Computed values

Compound  Symmetry  System  Functional  Remark  Result  lab value
PtAg₃  P6₃/mmc, No. 194  unrelaxed symmetry: Cmcm  HSE12+SOC  -  theoretical energy gap 0.00 eV  -
Ta4Pd  I4/m  at 7.5 GPa  EAM (force field)  -  volume per atom 17.2 Å³ per atom  -
C₄H₅NO₄S  P1̄, No. 2  -  HSE06+D3(BJ)  -  theoretical lowest direct bandgap 4.912 eV  -
RuInF₆  R3̄m, No. 166  -  HSE  not the ground state  harmonic mean of the directional hole effective masses 0.409 m_0; maximum local spin moment 1.871 μ_B  -
GdZn₂SiGe  I4mm, No. 107  -  GGA-PBEsol  -  mass density 7.302 g/cm3; mean distance to the closest neighbouring atom 2.587 Å  -
Fe₃NiS₆  R3̄, No. 148  -  DFT-LDA  -  theoretical energy gap 0.00 eV  -
TiNb₂AlC₂  P6₃/mmc, No. 194  at the lattice parameters of TiMo₂AlC₂  GGA-PBEsol  -  B0 278 GPa  -
NiVSb2  P63/mmc  -  GGA-PBEsol  -  electronic DOS in a window of about ±0.2 eV centered on the Fermi energy 0.701 states/eV per atom; VRH shear modulus G 59.67 GPa; isotropic Young's modulus in the Voigt–Reuss–Hill (VRH) scheme 154.6 GPa; elastic constant C11 173.7 GPa; elastic constant C12 87.10 GPa; elastic constant C13 104.1 GPa  -
ordered Ge₀.₄Si₀.₆  Imma, No. 74  -1% (010) biaxial strain  r²SCAN  -  theoretical lowest direct bandgap 0.447 eV  -
SrCuTeO6  P-31m  -  GGA-PBEsol  -  E_f -1.13 eV/atom  -
FeCuO₃  R3̄, No. 148  -  GGA-PBEsol  -  length of lattice vector a 4.839 Å; unit-cell edge length c 13.57 Å; mass density 6.060 g/cm3; mean distance to the closest neighbouring atom 1.858 Å  -
RbBrCl₂  R3̄m, No. 166  -2% (0001) biaxial strain  r²SCAN  -  harmonic mean of the directional hole effective masses 1.862 m_0; strain energy 3.305 meV atom⁻¹; avg. in-plane stress (+ = tension) -0.770 GPa  -
WTa₃Te₈  P6̄m2, No. 187  -  rev-vdW-DF2  -  electronic DOS in a window of about ±0.4 eV centered on the Fermi energy 0.605 states/eV per atom  -
bismuth diselenide  R3̄m, No. 166  -  DFT-LDA  -  electronic DOS in a window of about ±0.2 eV centered on the Fermi energy 0.879 states/eV per atom  -
Co5Cu7  Cmmm  -  BEEF-vdW  -  electronic DOS in a window of about ±0.4 eV centered on the Fermi energy 0.860 states/eV per atom; spin polarization around the Fermi energy -62.22 %; maximum local spin moment 1.613 μ_B  -
TaZr₃SnO₁₀  R3m, No. 160  -  MACE-MPA-0 (machine-learned potential)  -  B0 183 GPa  -
SrTaNO₂  Pmc2₁, No. 26  -2% uniaxial deformation along [010]  TASK  -  theoretical energy gap 2.05 eV  unstrained SrTaNO2 (alloy, I4/mcm): band gap 2.11 eV
ordered InAs₀.₂₅Sb₀.₇₅  Fmm2, No. 42  -  optPBE-vdW  -  theoretical energy gap 0.00 eV  -
MoCrGaC  P-3m1  -  PET-OMat-S (machine-learned potential)  -  E_f -0.15 eV/atom  -
K₂Al₂S₃Te  C2, No. 5  at the lattice parameters of Ag₂Al₂S₃Te  HSE  -  electron effective mass 0.52 m_0  -
AuPF6  Fm-3m  -  SevenNet-0 (machine-learned potential)  -  E_f -1.90 eV/atom  -
Ag₂InSeS₂  Cc, No. 9  +3% (001) biaxial strain, out-of-plane dimension fixed  r²SCAN  doubtful: the average over energy may be far from the value at the Fermi level itself, and can even change the other way  electronic DOS in a window of about ±0.4 eV centered on the Fermi energy 0.511 states/eV per atom  -
K₂TeF₂Cl₄  I4/mmm, No. 139  -  SevenNet-l3i5 (machine-learned potential)  -  volume per atom 27.2 Å³ per atom  -
NaZn₂AlSe₄  Fmm2, No. 42  -  HSE  -  theoretical energy gap 2.73 eV  -
C₁₄H₂₄Pb₂  C2/m, No. 12  -  HISS  -  theoretical energy gap 5.94 eV  -
EuMg₅  F4̄3m, No. 216  -  r²SCAN  -  electronic DOS in a window of about ±0.2 eV centered on the Fermi energy 0.883 states/eV per atom; spin polarization around the Fermi energy 36.37 %; maximum local spin moment 6.590 μ_B; relative energy E_rel (reference: P6/mmm structure) 25.69 meV atom⁻¹  -
ZrTaSTe₃  P3m1, No. 156  -1.5% (0001) biaxial strain  HSE06+D3(BJ)  -  theoretical energy gap 0.00 eV  -
Zr3TaNb8  R3m  +1% biaxial strain in the (10-10) plane  GGA-PBEsol  -  theoretical energy gap 0.00 eV  -
AuBSe₂  I4̄2d, No. 122  -  evGW0@PBEsol  -  strong-absorption onset (α = 10 μm⁻¹) 2.508 eV; reflectance R at λ = 589 nm 33.24 %; n at 589 nm 3.716; extinction coefficient at 589 nm 0.155; n at 193 nm 2.222; extinction coefficient at 193 nm 1.496  -
Ca₂CdO₃  P3̄m1, No. 164  -  r²SCAN  -  E_f -2.60 eV/atom  -
ordered Zr₀.₇₅Ti₀.₂₅O₂  I4̄2m, No. 121  +1.6% (001) biaxial strain  r²SCAN  doubtful  electron effective mass 2.61 m_0  -
A15 V₃Au  -  -0.75% (111) biaxial strain  LAK  -  electronic DOS in a window of about ±0.2 eV centered on the Fermi energy 1.439 states/eV per atom  -